At the r²SCAN level, PtSnS (space group Pca21) shows a volume of 19.5 Å³/atom.
According to r²SCAN, CaYAs2 (space group R-3m) has a volume of 25.8 Å³/atom.
In the lab, TaON (P21/c) shows a volume of 10.66 Å³/atom (diffraction). According to rev-vdW-DF2, TaON (space group Pca21) has a volume of 10.5 Å³/atom.
According to r²SCAN, GeNSc2 (space group P6_3/mmc, No. 194) has a volume of 15.3 Å³/atom.
At the r2SCAN+U level, GeO6W2 (space group P2_1/c, No. 14) shows a volume of 10.9 Å³/atom.
In experiments on AsCV3 (Cmcm), the volume is 12.21 Å³/atom (diffraction). According to r²SCAN, AsCV3 (space group Cmcm, No. 63) has a volume of 12.0 Å³/atom.
According to r2SCAN+D4, Cl2LiNY2 (space group P-3m1, No. 164) has a volume of 17.5 Å³/atom.
At the r²SCAN level, YZr2B6 (space group P6/mmm) shows a volume of 10.8 Å³/atom.
According to r²SCAN, NaSnCl3 (space group R3c) has a volume of 30.2 Å³/atom.
At the HSE06 level, LaSbSiO6 (space group P6322) shows a volume of 12.5 Å³/atom.
According to r2SCAN+rVV10, AlNaTe2 (space group Ibam, No. 72) has a volume of 28.7 Å³/atom.
At the r²SCAN level, Al32O47 (space group P2, No. 3) shows a volume of 8.6 Å³/atom.
At the r²SCAN level, Gd5O12Ru2 (space group C2/m, No. 12) shows a volume of 13.6 Å³/atom.
According to HSE06, CKN3 (space group P1, No. 1) has a volume of 16.8 Å³/atom.
According to r²SCAN, Mg7Si2Bi2 (space group Fd-3m) has a volume of 25.4 Å³/atom.
At the r2SCAN+rVV10 level, Li3Sn3S8 (space group R-3m) shows a volume of 20.8 Å³/atom.